Formula	Space group	Case	Method	Remark	Result	observed
Fe2CoAu	Pmmm	-	DFT-PBE	-	density of states within about 0.2 eV of the Fermi level 0.747 states/eV per atom; mean Fermi velocity 3.382 10⁵ m/s; spin polarisation near the Fermi level -51.76 %; shear modulus (Hill average) 49.95 GPa; Young's modulus (Hill average) 135.6 GPa; largest spin moment on one atom 2.706 μB	-
SrNi2Ge2	I4/mmm	-	DFT-PBE	-	energy of formation -0.50 eV/atom	-
Pb3Si2GeCl18	R32	-	PBE+D3(BJ)	-	density 3.219 g/cm³; mean distance to the nearest neighbour 2.345 Å; lattice constant a 11.77 Å; lattice constant c 17.90 Å; mean distance from Ge to its 6 nearest neighbours 2.332 Å; mean distance from Si to its 6 nearest neighbours 2.236 Å	-
ordered HgSe0.4Te0.6	Imm2	(100) facet, 4.6 Å thick film	DFT-PBE	-	ionization energy 5.21 eV	-
ordered PtGe0.5Si0.5	Pmn2_1	(100) facet, 3.6 Å thick film	DFT-r2SCAN	-	surface energy 0.98 J/m2	-
Hf2Zr3C2N3	Immm	-	PET-OMAD-S (machine-learned potential)	-	bulk modulus 232 GPa	-
AlIn2Ga3As6	P31m	-	DFT-PBEsol	-	density 5.153 g/cm³; mean distance to the nearest neighbour 2.481 Å; lattice constant a 7.098 Å; lattice constant c 6.760 Å; mean distance from In to its 4 nearest neighbours 2.604 Å; mean distance from Al to its 4 nearest neighbours 2.441 Å	-
ordered GaSe0.75S0.25	-	germanium incorporated on the gallium sublattice (Ge(Ga)) (site 4 of 4) in a sheet, 1 of 16 replaced	DFT-PBEsol	doubtful	substitution energy 1.64 eV	-
Pt2CoNiGa3Al3	Pm	-	DFT-PBE	-	energy of formation -0.61 eV/atom	-
Ti2InN3	P-3m1	(10-10) facet, 10.6 Å thick film	DFT-PBEsol	-	surface energy 1.56 J/m2	-
FePd	R-3m	neutral missing iron atom (V(Fe)), 32 atoms/cell	DFT-PBE	-	mean outward shift of the defect site's first shell of neighbours 0.000 Å; largest shift of a host atom 0.056 Å	-
Au	Fm-3m	-	MACE-MPA-0 (machine-learned potential)	-	volume 18.1 Å³/atom	volume = 16.88 Å³/atom (293 K, diffraction)
ZrWN2	P-6	-	DFT (LDA)	doubtful: it includes the strain energy of another functional's geometry	energy of formation -1.41 eV/atom	-
TiPdSi2	Pmn2_1	-	MACE-MPA-0 (machine-learned potential)	-	lowest optical phonon at the zone centre (negative if imaginary) 85.49 cm⁻¹	-
tetragonal SrHfO3	I4/mcm	barium incorporated on the strontium sublattice (Ba(Sr)), 1 of 8 replaced	RPBE	-	calculated widest gap near the Fermi level 4.045 eV; calculated gap between filled and empty levels 4.045 eV	undoped SrHfO3 (cubic perovskite, Pm-3m): band gap = 6.1 eV
W2B	I4/mcm	titanium incorporated on the tungsten sublattice (Ti(W)), 1 of 16 replaced	DFT-PBEsol	-	density of states within about 0.4 eV of the Fermi level 0.521 states/eV per atom	-